First-principles data

Q: What does DFT-r2SCAN give for AgCeCu2 (P63/mmc) (on the lattice of MgCeCu2) (remark: doubtful: the average over energy may be far from the value at the Fermi level itself, and can even change the other way)?
A: The density of states N(E) averaged over approximately EF ± 0.2 eV is 1.752 states/eV per atom.

Q: What does DFT-PBEsol give for Sn2ZrPbO6 (P4mm) (at 7.5 GPa)?
A: The me* is 0.32 m_0.

Q: What does HISS+SOC give for CuWS4 (P2/c) (at 2 GPa)?
A: The density of states N(E) averaged over approximately EF ± 0.4 eV is 0.367 states/eV per atom.

Task: estimate the HSE06+BSE result for KNbO3 (P4mm) (+2% biaxial strain in the (110) plane).
Answer: binding energy of the first direct exciton 0.500 eV, optical gap (lowest bright exciton) 3.220 eV and 589 nm refractive index with excitonic contributions included 2.370
Measurements on unstrained KNbO3 (Amm2) find a refractive index of 2.3.

Q: What does HISS give for Ni3Te4 (R-3m) (at 20 GPa)?
A: The calculated VBM–CBM gap is 0.00 eV.

Q: What does mBEEF give for Y2Pt4ZnGa3 (P-4m2) (-3.6% uniaxial strain along [110])?
A: The density of states N(E) averaged over approximately EF ± 0.2 eV is 0.392 states/eV per atom, the strain energy is 10.39 meV/atom and the uniaxial stress (+ tensile, − compressive) is -4.849 GPa.

Q: What does HSE06+D3(BJ) give for MgAl2Se4 (R-3m)?
A: The calculated VBM–CBM gap is 2.14 eV.

Task: estimate the rev-vdW-DF2 result for TiMn2Te6 (C2/m).
Answer: shortest bond length from Te to its first coordination sphere 2.648 Å and distance from tellurium to the furthest atom in its first coordination sphere 2.765 Å

Task: estimate the HISS result for Sn2SiSSe5 (P3m1).
Answer: me* 0.48 m_0

Q: What does SCAN0 give for CAl4Cl6O (R3m)?
A: The calculated lowest direct bandgap is 4.337 eV.

Task: estimate the DFT (LDA) result for FeCo2Ga (P4/mmm).
Answer: lowest q = 0 optical phonon frequency ν_opt (minus sign if imaginary) 123.4 cm⁻¹

Task: estimate the DFT-r2SCAN result for IrIn2BiO8 (Cmmm).
Answer: net spin moment 0.17 μB/atom

Task: estimate the PET-OMat-S (machine-learned potential) result for CoTeO (P4/nmm) (remark: doubtful: it relaxed to a cell whose proportions differ from the given one's by over 8%).
Answer: GH 22.15 GPa, E_Hill 57.46 GPa, second-order elastic constant C11 162.4 GPa, second-order elastic constant C12 112.8 GPa, second-order elastic constant C13 8.25 GPa and second-order elastic constant C33 29.27 GPa

Q: What does AM05 give for TiTa4Mo (F-43m)?
A: The cell volume per atom is 17.9 A^3/atom.

Q: What does EAM (force field) give for FeCoPt (P63/mmc)?
A: The GH is 56.58 GPa, the E_Hill is 156.8 GPa, the second-order elastic constant C11 is 378.7 GPa, the second-order elastic constant C12 is 207.8 GPa, the second-order elastic constant C13 is 134.0 GPa and the second-order elastic constant C33 is 359.1 GPa.

Q: What does rVV10 give for C7H8N4S (P21) (remark: doubtful: the cell isn't fully relaxed)?
A: The cell volume per atom is 10.0 A^3/atom.
Experimentally, C7H8N4S (P21) has a volume of 10.49 Å³/atom (296 K, diffraction).

Task: estimate the DFT-r2SCAN result for TiMoTaO6 (P-31c).
Answer: formation energy -2.79 eV atom⁻¹

Task: estimate the MS-B86bl result for Co2B (I4/mcm).
Answer: formation energy -0.25 eV atom⁻¹

Q: What does LDA (VWN) give for rutile VO2 (P42/mnm) (spins up-down-up-down)?
A: The net spin moment is 0.00 μB/atom.

Q: What does r2SCAN+D3(BJ) give for In4S2Se3Te (Pm)?
A: The shortest bond length from Se to its first coordination sphere is 2.557 Å and the distance from selenium to the furthest atom in its first coordination sphere is 2.723 Å.

Q: What does r2SCAN+D3(BJ) give for Bi2SbGaS6 (R3m) (at 3 GPa)?
A: The lattice constant a is 3.812 Å, the c is 52.84 Å, the ρ_calc is 6.008 g/cc, the nearest-neighbor distance averaged over all atoms is 2.637 Å, the shortest bond length from Ga to its first coordination sphere is 2.420 Å and the distance from gallium to the furthest atom in its first coordination sphere is 2.698 Å.

Task: estimate the r2SCAN+D3(BJ) result for C12H12N2Te2 (P-1) (-1.5% uniaxial strain along [001]).
Answer: lattice constant a 6.695 Å, cell parameter along the b axis 7.487 Å, c 7.575 Å, ρ_calc 2.321 g/cc, nearest-neighbor distance averaged over all atoms 1.218 Å and shortest bond length from N to its first coordination sphere 1.334 Å

Task: estimate the SevenNet-l3i5 (machine-learned potential) result for Ba2Mg2Sb2O (I4/mmm).
Answer: second-order elastic constant C44 15.26 GPa, Poisson's ratio (Hill) 0.303, polycrystalline longitudinal sound velocity 3.718 km s⁻¹, speed of sound (shear waves, polycrystal) 1.977 km s⁻¹ and Debye temperature derived from elastic moduli 216.3 K

Task: estimate the PET-OMAD-S (machine-learned potential) result for ScAu (Pm-3m).
Answer: polycrystalline longitudinal sound velocity 3.883 km s⁻¹, speed of sound (shear waves, polycrystal) 1.919 km s⁻¹ and Debye temperature derived from elastic moduli 240.9 K

Task: estimate the r2SCAN+rVV10 result for TiPt2S3Se3 (Cm) (remark: doubtful: it includes the strain energy of another functional's geometry).
Answer: formation energy -0.76 eV atom⁻¹

Task: estimate the DFT-r2SCAN result for Pb2ZnGe2O7 (P-421m) (at 6 GPa).
Answer: median energy of optical transitions 7.967 eV

Q: What does DFT-PBEsol give for CoAg3Au3In5 (P3m1)?
A: The density of states N(E) averaged over approximately EF ± 0.4 eV is 0.618 states/eV per atom, the spin polarization around the Fermi energy is -37.70 % and the largest atomic spin magnetic moment is 1.697 Bohr magnetons.

Task: estimate the GW (G₀W₀@PBE) result for tetragonal TiRh.
Answer: density of states N(E) averaged over approximately EF ± 0.2 eV 1.059 states/eV per atom and average vF 3.740 10⁵ m/s

Q: What does rev-vdW-DF2 give for TaTi2Se4Te2 (P3m1)?
A: The density of states N(E) averaged over approximately EF ± 0.2 eV is 0.836 states/eV per atom.

Q: What does optB86b-vdW give for Mn2Co3Si (P63/mmc) (on the lattice of Ti2Co3Si)?
A: The net spin moment is 1.59 μB/atom.

Task: estimate the DFT-PBEsol result for AgAl5 (P-3m1).
Answer: density of states N(E) averaged over approximately EF ± 0.2 eV 0.401 states/eV per atom

Task: estimate the DFT-r2SCAN result for RhAl3 (P63/mmc).
Answer: density of states N(E) averaged over approximately EF ± 0.2 eV 0.171 states/eV per atom, GH 68.64 GPa, E_Hill 178.5 GPa, second-order elastic constant C11 260.9 GPa, second-order elastic constant C12 154.4 GPa and second-order elastic constant C13 47.02 GPa